Compound, Space group, System, Functional, Remark, Result, experimental value
ilmenite-type lithium tantalate (0001), -, thickness t = 9.7 Å, PBEsol, doubtful: it includes the strain energy of another functional's geometry, surface energy per unit area 0.36 J m-2, -
cubic strontium titanate, -, "neutral Ti vacancy, 40-atom supercell, elemental reference states", PBE, -, formation energy 14.45 eV, -
silicon disulfide, -, "film, in (110) orientation,, about 10 Å thick, with oxygen in place of the outermost sulfur", LDA, -, CBM depth below vacuum 4.35 eV, -
monoclinic InGa3Al2N6, Cm, "Mn replacing Al (site 1 of 2), 16.7% Mn substitution", r2SCAN+rVV10, -, total spin moment ms of the cell 4 μB; largest atomic spin magnetic moment 3.245 μB, -
rhombohedral ordered KCl0.5Br0.5 (11-20), R-3m, thickness t = 6.9 Å, PBE, -, CBM depth below vacuum 1.72 eV, -
trigonal SnPtSSe3, P3m1, "Sb replacing S, substituted fraction x = 1/4", PBE+D3(BJ), -, density of states within about 0.4 eV of the Fermi energy 0.231 states/eV per atom, -
tetragonal YBa2Cu3O6, -, "C replacing O (6-fold site), 16.7% C substitution", LAK, -, density of states within about 0.4 eV of the Fermi energy 0.324 states/eV per atom, -
alpha-tin selenide, Pnma, "two-dimensional crystal, 3 ML", LDA, doubtful, computed bandgap energy 0.69 eV, "SnSe (alpha phase monolayer, staggered black-phosphorus type, Pnma): band gap = 2.12 eV (monolayer, film, 4.2 K, scanning tunneling spectroscopy)"
AlGa3P4, P-43m, -, PBEsol, -, a-axis lattice constant 5.446 angstrom, -
hexagonal sodium phosphide (0001), -, thickness t = 13.2 Å, PBE, -, surface energy per unit area 0.32 J m-2, -
orthorhombic WGeSi (110), Cmcm, thickness t = 12.1 Å, MACE-MPA-0 (machine-learned potential), -, surface energy per unit area 1.93 J m-2, -
monoclinic Hf2ZrTi3N6, P2/m, -, MACE-MPA-0 (machine-learned potential), -, B0 262 GPa, -